DFT results

Ta3Mo2C4 (#166) by r2SCAN+rVV10 → magnetic moment per atom 0.00 μ_B/atom
Σ11(113) grain boundary in palladium with segregated yttrium by VASP (PBEsol) → γGB 0.235 J m-2, solute embrittlement potency (EP) 0.091 eV per solute, E_seg of the least bound solute -0.317 eV, GB expansion δz 0.719 Å
Hg2PtCl7 (P-1) by r2SCAN+rVV10 → formation energy with respect to competing phases 39 meV per atom
Cs2PbBr6 (#14) by HSE → theoretical bandgap 2.27 eV
Ra2FeNbO6 (#139) by r²SCAN → largest site-resolved magnetic moment 3.80 Bohr magnetons, magnetisation μ0M 0.00 T, lowest energy among non-FM spin configurations, referenced to FM -117 meV per magnetic atom
CaTm4Pd2Pb (#140) by r²SCAN → V/N 25.0 Å³ per atom
LaNiH4 (Cmcm) by r²SCAN → density 5.87 g/cm^3, cohesive energy of the solid 3.54 eV atom⁻¹, Fermi-level density of states 0.17 per eV per atom
Chevrel-phase CuMo3S4 (#2), ion: Cu, by: vacancy, directions: 3 by r2SCAN (on a learned potential's structures, which DFT didn't relax again where its forces were small, with any size correction from that potential's own relaxations) → migration barrier Em for 3D Cu diffusion by the vacancy mechanism 0.45 eV
sudburyite (palladium antimonide) (#194) by r²SCAN → V/N 20.6 Å³ per atom [measured: volume 20.10 Å³/atom (diffraction)]
Mg2Zn2Se3Te on In2PAs at −0.3% strain, cation first, with As–Be pairs by GGA-PBEsol → absolute strain in the barrier layer 1.06 %
BaRu2B2 (#70) by r²SCAN → V/N 16.0 Å³ per atom
Ba6Ta2O11 (#8), O interstitial by r²SCAN → binding energy of a single interstitial O atom 0.18 eV, volume change on inserting one O atom 19.2 Å^3, change in total magnetic moment of the cell on adding one O atom 0.00 Bohr magnetons